DFT results

CdLa (Pm-3m), lattice parameters set to LaZn values
functional: SevenNet-0 (machine-learned potential)
bulk modulus: 72 GPa

CrLa2O4 (I4/mmm)
functional: PBEsol
density of states within about 0.2 eV of the Fermi level: 0.400 states/eV per atom
spin polarisation near the Fermi level: -12.62 %
largest spin moment on one atom: 2.115 μB

B20 cobalt monogermanide (P2_13), 15 GPa
functional: PBE
lowest optical phonon at the zone centre (negative if imaginary): 152.8 cm⁻¹

WVO5 (Pmm2)
functional: PBE
density: 5.779 g/cm³
mean distance to the nearest neighbour: 1.830 Å
lattice constant a: 3.842 Å
lattice constant b: 12.29 Å
lattice constant c: 3.831 Å
mean distance from the V site to its 2 nearest neighbours: 1.700 Å

scandium aluminate (ScAlO3) (R3m)
functional: SevenNet-0 (machine-learned potential)
energy of formation: -3.3 eV/atom

Ti2Sr2O3Se3 (Cmmm), 4.5 GPa
functional: PBE
longest distance from O to its first shell of neighbours: 1.935 Å
change in volume: -4.501 %

tantalum(V) oxide (Ta2O5) (Cmmm)
functional: SevenNet-l3i5+D3(BJ) (machine-learned potential)
volume: 14 Å³/atom
measured: Ta2O5 (Pmmm): volume = 12.73 Å³/atom (diffraction)

ordered GaSe0.5S0.5 (P6_3mc), -1% biaxial strain parallel to (0001)
functional: r2SCAN+D4
volume: 23 Å³/atom